In2GaSbN4 (space group P3m1) / DFT-LDA / density of states within about 0.2 eV of the Fermi level: 0.234 states/eV per atom
K2CdSe2O6 (space group R-3m) / PBE+D3(BJ) (remark: doubtful: it includes the strain energy of another functional's geometry) / formation energy: -1.30 eV per atom
WMoTe4 (space group P-6m2) / HSE06@PBE / computed band gap: 1.11 eV
Ni9Pt2Pd (space group P4/mmm) / GGA-PBE / density of states within about 0.4 eV of the Fermi level: 1.510 states/eV per atom / spin polarisation near the Fermi level: -60.10 % / largest spin moment on one atom: 0.730 μB
ordered Sc0.75Al0.25N (space group C2/m), +2.25% shear deformation between [100] and [010] / GGA-PBE / mean distance to the nearest neighbour: 2.154 Å / shortest distance from Al to its first shell of neighbours: 2.104 Å / longest distance from Al to its first shell of neighbours: 2.187 Å
NbPO5 (space group P4/nmm) / GGA-PBEsol / formation energy: -2.59 eV per atom
Pt4Mn3Al (space group Im-3m) / r²SCAN (remark: not the ground state) / magnetic moment: 1.72 μB per atom
monoclinic AlNbO4 (space group C2/m), +5.4% shear strain between [001] and [010] / GW (G0W0 from PBE) / computed band gap: 5.66 eV
nickel hydride (space group Fm-3m) / GGA-PBE / Poisson's ratio (Hill average): 0.344 / longitudinal speed of sound in a polycrystal: 6.138 km/s / transverse speed of sound in a polycrystal: 2.994 km/s / elastic Debye temperature: 538.0 K; vs expt.: Debye temperature 366 K
cobalt (space group Fm-3m) / GGA-PBEsol / density of states within about 0.2 eV of the Fermi level: 1.120 states/eV per atom / mean Fermi velocity: 3.857 10⁵ m/s / spin polarisation near the Fermi level: -73.16 % / shear modulus (Hill average): 120.4 GPa / Young's modulus (Hill average): 311.7 GPa / elastic constant C44: 171.3 GPa; vs expt.: Young's modulus 199.7 GPa (β (fcc), 298 K), C44 92 GPa (298 K); Co (P63/mmc): shear modulus 76.3 GPa
InGa5Te6 (space group Cm) / DFT-LDA (remark: doubtful: it includes the strain energy of another functional's geometry) / formation energy: -0.29 eV per atom
SrPbTiSnO6 (space group Pmm2), +3% biaxial strain in the (001) plane, other dimensions held / DFT-LDA / hole mass (harmonic mean over directions): 0.757 m_e / mean in-plane stress, positive in tension: 10.16 GPa